Calculated properties

## stishovite (SiO2) in P42/mnm, (001) surface, 8.0 Å film
non-SCC DFTB (tight binding) results
E<sub>surf</sub>: 2.24 J m⁻²
experiment: SiO2 (phase not stated): mean surface energy = 0.287 J/m²

## γ-silicon nitride, N-site C (CN), 3.12% C
r²SCAN results
a-axis lattice constant: 7.746 Å
average distance from the impurity site to the 4 nearest atoms: 1.890 Å
change in average atomic volume: 0.626 %

## Ba<sub>2</sub>TiNbO<sub>6</sub> in Cmmm, O-site P (PO) (next to 2 Ti), 1 in 18
r²SCAN results
density of states N(E) averaged over approximately E<sub>F</sub> ± 0.4 eV: 0.186 states/eV per atom

## ReCoP in Pnma, (010) surface, 7.6 Å film
vdW-DF-C09 results
density of states N(E) averaged over approximately E<sub>F</sub> ± 0.2 eV: 0.937 states/eV per atom

## ordered KCl<sub>0.5</sub>Br<sub>0.5</sub>(10-10) slab in R-3m, 6.4 Å film
LDA results
average nearest-neighbor distance: 2.965 Å
slab thickness between the outermost nuclei: 6.353 Å
minimum atomic pair distance r<sub>min</sub>: 2.867 Å

## MoPt2-type VNi<sub>2</sub>
PBEsol results
density of states N(E) averaged over approximately E<sub>F</sub> ± 0.2 eV: 0.845 states/eV per atom
avg. Fermi velocity v<sub>F</sub>: 3.524 10⁵ m/s

## IrNiSi<sub>2</sub> in Pmn2<sub>1</sub>
PET-OMat-S (machine-learned potential) results
lowest zone-center optical phonon frequency (negative if imaginary): 94.38 1/cm

## B1 zirconium nitride(1 1 0) slab, 9.6 Å film
LDA results
remark: doubtful: it includes the strain energy of another functional's geometry
E<sub>surf</sub>: 3.06 J m⁻²

## SnSi<sub>2</sub>(11-20) slab in P-3m1, 8.3 Å film, hydrogen-capped
HSE06 results
E<sub>vac</sub> − E<sub>CBM</sub>: 3.27 eV

## w-aluminum nitride, neutral missing N atom (VN), 48-atom cell
LDA results
total magnetic moment per cell: 1 μ_B
maximum local spin moment: 0.409 μ_B

## RuIr in R-3m, Ru-site Pt (PtRu), 1 in 16
PBEsol results
density of states N(E) averaged over approximately E<sub>F</sub> ± 0.4 eV: 0.920 states/eV per atom

## trinickel tetrasulfide in I4<sub>1</sub>/amd, Ni-site Cu (CuNi) (4-fold site), 1 in 12
PBEsol results
substitution energy: 0.59 eV

## TiPdSi in F-43m
PET-OMat-S (machine-learned potential) results
mean atomic volume: 16.9 Å^3/atom

## ordered Ga<sub>0.5</sub>Al<sub>0.5</sub>P<sub>0.875</sub>As<sub>0.125</sub> in P3m1, P-site Ge (GeP) (site 3 of 7), 14.3% Ge
r²SCAN results
remark: doubtful
total magnetic moment per cell: 0.324 μ_B
maximum local spin moment: 0.068 μ_B

## PbSiGe<sub>2</sub>(11-20) slab in R3m, 4.2 Å film
PBE results
E<sub>surf</sub>: 0.52 J m⁻²

## nickel orthotellurate in R3, neutral missing Ni atom (VNi) (site 2 of 3), 40-atom cell
PBEsol results
total magnetic moment per cell: 8.005 μ_B
maximum local spin moment: 1.483 μ_B

## cubic SrTiO3 in Pm-3m
TPSS results
calculated maximum bandgap in the neighbourhood of the Fermi energy: 1.891 eV
calculated energy gap between occupied and unoccupied states: 1.891 eV
experiment: band gap = 3.2 eV (298 K)

## TiMo(1 0 0) slab in Cmmm, 11.1 Å film
PBE results
density of states N(E) averaged over approximately E<sub>F</sub> ± 0.2 eV: 1.377 states/eV per atom

## magnesium stannide, (111) thin film, about 12 Å thick
PBE results
E<sub>vac</sub> − E<sub>CBM</sub>: 3.24 eV

## Hg<sub>3</sub>S<sub>2</sub>Te in P3m1, Hg-site Zn (ZnHg) (next to 3 S and 1 Te), 1 in 12
HSE06 results
calculated energy gap between occupied and unoccupied states: 0.000 eV

## MnCo3 in Pm-3m
PBEsol results
remark: doubtful
net magnetic moment μ: 0.33 Bohr magnetons per atom
experiment: Co0.75Mn0.25 (alloy, Fm-3m): saturation moment per atom = 0.5 μB (magnetisation)

## ordered Sn<sub>0.5</sub>Ge<sub>0.5</sub> in R-3m
LDA results
density of states N(E) averaged over approximately E<sub>F</sub> ± 0.2 eV: 0.184 states/eV per atom
avg. Fermi velocity v<sub>F</sub>: 5.500 10⁵ m/s

## PtNiGe<sub>2</sub>(1 0 0) slab in Pmn2<sub>1</sub>, 5.4 Å film
r²SCAN results
density of states N(E) averaged over approximately E<sub>F</sub> ± 0.2 eV: 0.523 states/eV per atom

## cadmium sulphide, (11-20) thin film, about 8 Å thick
PBEsol results
E<sub>vac</sub> − E<sub>CBM</sub>: 4.27 eV

## gamma-TiCu in P4/nmm
LDA results
remark: doubtful: it includes the strain energy of another functional's geometry
ΔH<sub>f</sub>: -0.15 eV atom⁻¹
experiment: formation enthalpy = -22.2 kJ/mol, or -0.115 eV/atom (powder, calorimetry)

## InTe in C2/m, (110) surface, 16.6 Å film
WC results
E<sub>vac</sub> − E<sub>CBM</sub>: 4.88 eV

## zinc-blende GaBi in F-43m, (110) surface, 9.0 Å film
r²SCAN results
E<sub>surf</sub>: 0.40 J m⁻²

## ordered Al<sub>0.25</sub>In<sub>0.5</sub>Ga<sub>0.25</sub>P in Pm
PET-MAD-S 1.6 (machine-learned potential) results
mean atomic volume: 22.9 Å^3/atom

## ScCu3In2O6 in C2/m, (010) surface, 4.9 Å film
PBE results
E<sub>vac</sub> − E<sub>CBM</sub>: 3.84 eV

## ordered InP<sub>0.4</sub>As<sub>0.2</sub>Sb<sub>0.4</sub>(0 1 0) slab in Cm, 4.4 Å film
PBEsol results
E<sub>vac</sub> − E<sub>CBM</sub>: 3.64 eV

## Al4AsSb3 in Amm2
PET-OMAD-S (machine-learned potential) results
ΔH<sub>f</sub>: -0.17 eV atom⁻¹

## ordered Sn<sub>0.2</sub>Si<sub>0.1</sub>Ge<sub>0.7</sub>C in C2
GFN1-xTB (tight binding) results
bulk modulus K: 166 GPa